First-principles data

Crystal & Symmetry & Case & Method & Remark & Result & observed \\
\hline
TcBr3 (technetium bromide) & Pmmn, #59 & - & HSE06 & - & calculated min. direct gap 1.53 eV; calculated Eg^SOC 1.51 eV & - \\
AuS (gold sulfide) & P2_1/c, #14 & temperature: 600, bands: hse06, carriers: holes, doping: 19 & phonons at Γ and the response to a field (r2SCAN+rVV10) & - & static dielectric constant εs (AMSET input) 12.4; ħω_po 15 meV & - \\
LiMg2FeO4 (lithium magnesium iron oxide) & Pmn2_1, #31 & - & r2SCAN+U+rVV10 & - & compression modulus 104 GPa & - \\
Fe4RuSi5 & R-3m & - & GGA-PBEsol & - & calculated band gap Eg 0.00 eV & - \\
Mg2CdO3 & P-3m1 & - & r²SCAN & - & average volume per atom 10.5 Å^3/atom & - \\
Pd3AuO4 (palladium gold oxide) & Cmmm, #65 & (201) facet & r²SCAN & - & E_surf 0.61 J/m² & - \\
Na3MgAs (sodium magnesium arsenide) & P4/nmm, #129 & - & r²SCAN & - & average volume per atom 29.2 Å^3/atom & - \\
brannerite-type ZnV2O6 & - & - & r2SCAN+U & without LO-TO splitting & maximum zone-center phonon frequency (no LO-TO splitting) 947 cm-1 & highest zone-centre phonon = 914 cm⁻¹ (powder, Raman) \\
Mg2Hf2(CN2)3N2 & R-3m & - & r²SCAN & - & ΔEf -0.99 eV/atom & - \\
Lu2Mg2BeHfTi2O12 & I41/acd & - & r²SCAN & - & theoretical density 6.63 g cm⁻³; energy relative to competing phases 121 meV per atom; cohesive energy of the solid 6.63 eV/atom & - \\
MgSnP2 (magnesium tin phosphide) & I-42d, #122 & (110) facet & r²SCAN & - & ionisation energy 5.67 eV & - \\
BaAg2Te2 (barium silver telluride) & Pnma, #62 & (011) facet & r2SCAN+rVV10 & - & E_surf 0.57 J/m² & - \\
Sc5CN4 & I4/m, #87 & - & r²SCAN & - & shear modulus μ 139 GPa; Young modulus 338 GPa & - \\
Y3N2 & Pnma & - & r²SCAN & - & net magnetic moment μ 0.00 Bohr magnetons per atom & - \\
HfCl (hafnium chloride) & P4/nmm, #129 & - & G₀W₀@r2SCAN & - & G0W0 electron lifetime at 2 eV 3.4 fs; G0W0 electron inelastic mean free path at 2 eV 1.1 nm; G0W0 electron inelastic mean free path at 5 eV 0.4 nm; G0W0 quasiparticle lifetime of holes 2 eV below the Fermi level 1.7 fs; hot-hole inelastic mean free path λh at 2 eV from one-shot GW 0.7 nm & - \\
alpha-TeO2 & P41212 & pH: 7 & a Pourbaix diagram (r2SCAN, with tabulated energies of ions and oxides) & - & Pourbaix decomposition energy at pH 7 and 1.23 V 0.26 eV/atom; fraction of atoms, not counting oxygen and hydrogen, that pass into solution or the gas phase at pH 7 and a potential of 1.23 V 100 %; PBR based on oxygen-containing solid products (pH 7, 1.23 V) 0.0 & - \\
La2TiNbO3N3 & P2_1, #4 & (100) facet & r²SCAN & - & E_surf 1.15 J/m² & - \\
BaSeF & C2/m & - & r2SCANh & - & net magnetic moment μ 0.00 Bohr magnetons per atom & - \\
NaLi2Al3(N3)3N3 & Pmn21 & - & HSE06 & - & calculated band gap Eg 3.96 eV & - \\
LiCu2VSe4 (lithium copper vanadium selenide) & P-42m, #111 & temperature: 300 & Boltzmann equation in PET-MAD, on a structure that the potential relaxed and DFT didn't & - & mean lattice thermal conductivity κL at 300 K (BTE, machine learning potential) 5.43 W m⁻¹ K⁻¹; highest principal lattice thermal conductivity at 300 K from the Peierls–Boltzmann equation with a machine-learned force field 7.07 W m⁻¹ K⁻¹; lowest directional lattice thermal conductivity at 300 K from the Boltzmann transport equation with a machine-learning interatomic potential 2.16 W m⁻¹ K⁻¹; κL,max/κL,min at 300 K (MLIP, BTE) 3.27; κL,avg (300 K, isotopically pure, BTE, MLIP) 5.53 W m⁻¹ K⁻¹; mean relative phonon linewidth at 300 K (BTE, machine-learning potential) 2.00 % & - \\
InWO4 & P-3m1 & - & r²SCAN & - & compression modulus 38 GPa & - \\
LuZr2NbO8 & C2 & - & r²SCAN & - & net magnetic moment μ 0.00 Bohr magnetons per atom & - \\
PbMnO3 & P63/mmc & double counting: following, bands: pbesol, kelvin: 600, wavelength: 633 & PBEsol+DMFT at 600 K with no U on the anions & - & paramagnetic band gap in the DMFT optical calculation 1.1 eV; 633 nm optical reflectivity within DMFT 32 %; DMFT absorption coefficient at 633 nm 10.5 per μm; photon energy at α = 5 × 10⁴ cm⁻¹ for an insulator in DMFT 1.7 eV; solar-weighted absorptance of the 200-nm-thick insulator film from dynamical mean-field theory 55 % & - \\
ZnAlPSe & R3m, #160 & temperature: 300 & Boltzmann equation in PET-MAD, on a structure that the potential relaxed and DFT didn't & - & coherence (tunnelling) conductivity normalised to total κL at 300 K (BTE, MLIP force constants) 2.21 %; proportion of heat-carrying phonon scattering due to 4-phonon interactions at 300 K (Peierls-Boltzmann equation, machine-learning force field) 11.4 %; phonon MFP at 50% of cumulative κL at 300 K from the Boltzmann transport equation with an MLIP 91.0 nm; κL along a at 300 K (MLIP, BTE) 21.85 W m⁻¹ K⁻¹; bb component of the lattice thermal conductivity tensor at 300 K (BTE with MLIP force constants) 21.85 W m⁻¹ K⁻¹; phonon thermal conductivity along the c axis at 300 K from the BTE with an ML potential 10.35 W m⁻¹ K⁻¹ & - \\
MgNb6O16 (magnesium niobium oxide) & P-1, #2 & temperature: 300 & r²SCAN & - & c-axis phonon thermal conductivity κph at T = 300 K (Boltzmann transport equation, r²SCAN meta-GGA) 3.20 W m⁻¹ K⁻¹ & - \\
K4AuI3 (potassium gold iodide) & Cmmm, #65 & - & HSE06 & - & calculated min. direct gap 3.69 eV & - \\
CuVO3 (copper vanadium oxide) & R3c, #161 & - & r2SCAN+U & - & shear modulus μ 36 GPa; Young modulus 100 GPa & - \\
stannite Cu2ZnGeSe4 & I-42m & - & Boltzmann equation in r2SCAN & without scattering by electrons & ratio of largest to smallest principal lattice thermal conductivity at 300 K from the phonon Boltzmann equation at the r²SCAN level 1.15; lattice thermal conductivity along the least conductive direction at 300 K (BTE, r2SCAN) 6.36 W m⁻¹ K⁻¹; r2SCAN direction-averaged lattice thermal conductivity κL at 300 K 7 W m⁻¹ K⁻¹ & Cu2ZnGeSe4 (phase not stated): thermal conductivity = 3.21 W/(m K) (300 K) \\
K2MgH4 & I4/mmm & - & r2SCAN+rVV10 & - & theoretical density 1.65 g cm⁻³; energy relative to competing phases -5 meV per atom; cohesive energy of the solid 2.23 eV/atom & - \\
CoGa3O6 (cobalt gallium oxide) & R-3, #148 & temperature: 300 & Boltzmann equation in PET-MAD, on a structure that the potential relaxed and DFT didn't & - & coherence (tunnelling) conductivity normalised to total κL at 300 K (BTE, MLIP force constants) 7.48 %; proportion of heat-carrying phonon scattering due to 4-phonon interactions at 300 K (Peierls-Boltzmann equation, machine-learning force field) 4.5 %; phonon MFP at 50% of cumulative κL at 300 K from the Boltzmann transport equation with an MLIP 60.6 nm; κL along a at 300 K (MLIP, BTE) 10.58 W m⁻¹ K⁻¹; bb component of the lattice thermal conductivity tensor at 300 K (BTE with MLIP force constants) 10.58 W m⁻¹ K⁻¹; phonon thermal conductivity along the c axis at 300 K from the BTE with an ML potential 8.70 W m⁻¹ K⁻¹ & - \\
Ti4NbCN4 & I4/mmm & - & phonons alone in r2SCAN, at 300 K & - & electron λ_mfp (300 K, r2SCAN) 3.2 nm & - \\
Mg3N2 (magnesium nitride) & Ia-3, #206 & - & perturbation theory (r2SCAN) & - & optical dielectric constant (AMSET input) 4.9 & - \\